Simulation summary

compound & space group & system & method & remark & result & observed \\
\hline
monoclinic AgAuPd₄Sn₄ & Pm & - & optB88-vdW & - & electronic density of states near the Fermi level (within about 0.2 eV) 0.345 states/eV per atom & - \\
tetragonal NbO₆SnSr₂ & P4/mmm & - & PBEsol & - & electronic density of states near the Fermi level (within about 0.2 eV) 0.326 states/eV per atom & - \\
rhombohedral Ag₂NiO₂ & R3̄m & - & RPBE & - & net magnetization 0.15 μB per atom & - \\
rhombohedral F₆PtZn & R3̄ & - & vdW-DF-cx & - & directional harmonic mean hole mass ⟨1/mh*⟩⁻¹ 3.317 mₑ & - \\
tetragonal AlIn₂NSb₂ & I4̄m2 & -2% biaxial strain in the (001) plane & MACE-MPA-0 (machine-learned potential) & - & average volume per atom 25.8 A^3/atom & - \\
tetragonal CdMg₂O₄Zn & P4mm & - & r2SCAN & without LO-TO splitting & highest Γ-point phonon frequency 587 1/cm & - \\
trigonal As₃In₆PSb₂ & P3m1 & -3.6% biaxial strain in the (0001) plane & PBE & - & strain-induced change in total energy 27.61 meV per atom; mean in-plane stress σ∥ (positive = tensile) -3.955 GPa & - \\
cubic FePd₃ & Pm3̄m & on the lattice of Ni3Fe & EAM (force field) & without LO-TO splitting & highest Γ-point phonon frequency 362 1/cm & - \\
8H-CSi & P6₃mc & -4.5% uniaxial strain along [0001] & PBEsol & - & directional harmonic mean hole mass ⟨1/mh*⟩⁻¹ 0.533 mₑ; strain-induced change in total energy 37.73 meV per atom; σ_uniaxial (tensile > 0) -25.43 GPa & unstrained CSi (phase not stated): hole mass 1 m_e (mean value) \\
LuCoGe2O7 & Cmme & - & PBE+U & - & lattice parameter along the a axis 7.807 Å; b 13.06 Å; cell parameter along the c axis 4.775 Å & - \\
monoclinic CdHfO₃ & Cm & - & RPBE & - & directional harmonic mean hole mass ⟨1/mh*⟩⁻¹ 1.473 mₑ & - \\
rhombohedral CdSe₂Zn & R3m & - & HSE06@PBE & - & calculated lowest direct band-gap energy E_dir 1.593 eV & CdSe2Zn (alloy, F-43m): band gap 2.1 eV (experimental value quoted from Adachi's 2009 compilation) \\
tetragonal Cu₂HgPbTe₄ & I4̄2m & - & AM05 & - & electronic density of states near the Fermi level (within about 0.2 eV) 0.300 states/eV per atom & - \\
rhombohedral MgO₃Si & R3c & -1.6% uniaxial strain along [1-100] & HSE06@PBE & - & calculated lowest direct band-gap energy E_dir 7.616 eV & unstrained MgO3Si (enstatite, Pbca): band gap 8.8 eV (300 K, normal-incidence specular reflectance) \\
ZrNbN2 & P4/mmm & +2.4% biaxial strain in the (001) plane & PBE & without LO-TO splitting & highest Γ-point phonon frequency 509 1/cm & - \\
rhombohedral AsGa₇P₆ & R3m & +6.75% shear strain between [0001] and [1-100] & PBE & - & mean NN distance 2.374 Å; minimum distance from P to its nearest neighbors 2.371 Å; maximum distance from P to its first-shell neighbors 2.406 Å & - \\
chalcopyrite CuGaSe2 & I-42d & +1.5% biaxial strain in the (001) plane & PBE & - & calculated band gap Eg 0.20 eV & unstrained CuGaSe2 (chalcopyrite, I-42d): band gap 1.7 eV (direct) \\
monoclinic PtS₄V & P2/m & - & PBE & doubtful: it includes the strain energy of another functional's geometry & E_f -0.49 eV per atom & - \\
monoclinic CrSi₂V & P2₁ & - & RPBE & - & electronic density of states near the Fermi level (within about 0.2 eV) 0.794 states/eV per atom & - \\
monoclinic Br₂H₄MnO₂ & C2/m & - & HSE06 & not the ground state & net magnetization 0.56 μB per atom & - \\
monoclinic SeSn₃Te₂ & C2/m & +1.6% uniaxial strain along [010] & r2SCAN & - & strain-induced change in total energy 1.234 meV per atom; σ_uniaxial (tensile > 0) 0.824 GPa & - \\
ReBiO4 & Cmcm & -1% uniaxial strain along [001] & LDA & - & electronic density of states near the Fermi level (within about 0.4 eV) 0.232 states/eV per atom; strain-induced change in total energy 0.842 meV per atom; σ_uniaxial (tensile > 0) -1.820 GPa & - \\
tetragonal HfN₂V & P4/mmm & no spin & r2SCAN+rVV10 & doubtful: it includes the strain energy of another functional's geometry & energy relative to the ferromagnetically initialized configuration 404.9 meV per V atom & - \\
monoclinic FeLiO₄Pd₂ & C2/m & +1% biaxial strain in the (010) plane & PBEsol & - & electronic density of states near the Fermi level (within about 0.2 eV) 0.420 states/eV per atom; spin polarization ratio near the Fermi energy -18.11 %; largest single-site spin moment (m_max) 1.910 μB; strain-induced change in total energy 2.342 meV per atom; mean in-plane stress σ∥ (positive = tensile) 3.810 GPa & - \\